First-principles data

Q: What does SCAN+rVV10 give for copper(I) dicyanamide (CuC2N3) (Cmcm)?
A: The calculated widest gap near the Fermi level is 2.330 eV and the calculated gap between filled and empty levels is 2.330 eV.

Task: estimate the HSE result for phosphorus on the sulfur site (P_{S}) (site 1 of 3) in ordered ZnS0.5Se0.5 (Cm) (1/9 substitution).
Answer: calculated widest gap near the Fermi level 2.494 eV and calculated gap between filled and empty levels 0.000 eV

Task: estimate the HSE result for a neutral sulfur vacancy defect (Vac_{S}) (3-fold site) in GaSeS (P1) (supercell size: 36 atoms).
Answer: calculated widest gap near the Fermi level 1.743 eV and calculated gap between filled and empty levels 1.743 eV

Q: What does GGA-PBEsol give for a neutral scandium vacancy defect (Vac_{Sc}) (site 4 of 6) in InSc6YN8 (R3m) (supercell size: 48 atoms) (remark: doubtful: the moment doesn't fit the electron count, so bands are partly filled on this k-mesh)?
A: The calculated widest gap near the Fermi level is 0.616 eV and the calculated gap between filled and empty levels is 0.000 eV.

Q: What does vdW-DF-C09 give for Sc2Y2La2O9 (Cm)?
A: The calculated widest gap near the Fermi level is 3.718 eV and the calculated gap between filled and empty levels is 3.718 eV.

Q: What does LDA give for Sn2Ge3Si7 (Pm)?
A: The calculated widest gap near the Fermi level is 0.272 eV and the calculated gap between filled and empty levels is 0.272 eV.

Q: What does evGW0@r²SCAN give for Cl substituting for F in KF (Pm-3m) (1 in 16)?
A: The calculated widest gap near the Fermi level is 10.20 eV and the calculated gap between filled and empty levels is 10.20 eV.
In experiments on undoped KF (NaCl structure, Fm-3m), the band gap is 11.0 eV (approximate value).

Q: What does HSE give for In3P2As (C2)?
A: The calculated widest gap near the Fermi level is 1.001 eV and the calculated gap between filled and empty levels is 1.001 eV.

Task: estimate the HSE result for Al2BAs3 (Imm2).
Answer: calculated widest gap near the Fermi level 1.416 eV and calculated gap between filled and empty levels 1.416 eV

Task: estimate the HSE result for platinum dinitride (PtN2) (Pa-3).
Answer: calculated widest gap near the Fermi level 2.634 eV and calculated gap between filled and empty levels 2.634 eV

Q: What does DD-RSH-CAM give for a neutral mercury-on-tellurium antisite (Hg_{Te}) (site 5 of 6) in HgCd2Mg3Te6 (Cm) (supercell size: 36 atoms)?
A: The calculated widest gap near the Fermi level is 1.789 eV and the calculated gap between filled and empty levels is 1.789 eV.

Task: estimate the HSEsol result for arsenic on the phosphorus site (As_{P}) (site 2 of 6) in GaB2P3 (Cm) (1/12 substitution).
Answer: calculated widest gap near the Fermi level 0.869 eV and calculated gap between filled and empty levels 0.869 eV

Q: What does HSE give for AlSr3O4H (I4/mcm)?
A: The calculated widest gap near the Fermi level is 6.044 eV and the calculated gap between filled and empty levels is 6.044 eV.

Task: estimate the HSE06@PBE result for ordered Zr0.75Hf0.25O2 (Pmm2).
Answer: calculated widest gap near the Fermi level 6.186 eV and calculated gap between filled and empty levels 6.186 eV

Task: estimate the DD-r²SCANH result for ordered In0.75Ga0.25Se (R3m).
Answer: calculated widest gap near the Fermi level 1.393 eV and calculated gap between filled and empty levels 1.393 eV

Q: What does RS-DDH give for a Zn dopant on a B site in tetragonal NaBTiO4 (I-4, #82) (1-in-5 replacement) (remark: doubtful: the k-mesh, or the interpolation on it, may be too coarse)?
A: The calculated widest gap near the Fermi level is 6.020 eV and the calculated gap between filled and empty levels is 0.000 eV.

Task: estimate the HSE result for a neutral nitrogen vacancy defect (Vac_{N}) (next to 1 Al, 2 B and 1 In) in ordered In0.5Al0.5BN2 (Pmm2) (supercell size: 32 atoms).
Answer: calculated widest gap near the Fermi level 1.949 eV and calculated gap between filled and empty levels 0.000 eV

Q: What does DD-RSH-CAM give for a neutral cadmium-on-magnesium antisite (Cd_{Mg}) in ZnCd3Mg2Te6 (P-4m2) (supercell size: 24 atoms)?
A: The calculated widest gap near the Fermi level is 2.360 eV and the calculated gap between filled and empty levels is 2.360 eV.

Task: estimate the GGA-PBEsol result for S substituting for N (site 2 of 2) in Ga7N2P2As3 (P1) (1 in 4).
Answer: calculated widest gap near the Fermi level 0.296 eV and calculated gap between filled and empty levels 0.000 eV

Q: What does AM05 give for tellurium on the selenium site (Te_{Se}) in Cd3S2Se (Fdd2) (1/4 substitution)?
A: The calculated widest gap near the Fermi level is 0.704 eV and the calculated gap between filled and empty levels is 0.704 eV.

Task: estimate the HLE16 result for a neutral zinc-on-cadmium antisite (Zn_{Cd}) in ZnCdMgO3 (P6_3mc) (supercell size: 48 atoms).
Answer: calculated widest gap near the Fermi level 2.400 eV and calculated gap between filled and empty levels 2.400 eV

Q: What does sX-LDA give for Cd substituting for Si in SiN2 (Pa-3) (1 in 16)?
A: The calculated widest gap near the Fermi level is 4.512 eV, the calculated gap between filled and empty levels is 1.184 eV, the net spin moment of the cell is 2 μB and the largest spin moment on one atom is 0.253 μB.

Task: estimate the GGA-PBEsol result for cadmium on the silicon site (Cd_{Si}) in C40 chromium disilicide (P6_222) (doped with 4.17% cadmium).
Answer: calculated widest gap near the Fermi level 0.220 eV and calculated gap between filled and empty levels 0.000 eV
As measured, undoped CrSi2 (hexagonal C40, P6222) has a band gap of 0.4 eV (quoted from earlier experiments).

Task: estimate the TASK result for an ultrathin sheet of AsP.
Answer: calculated widest gap near the Fermi level 2.515 eV and calculated gap between filled and empty levels 2.515 eV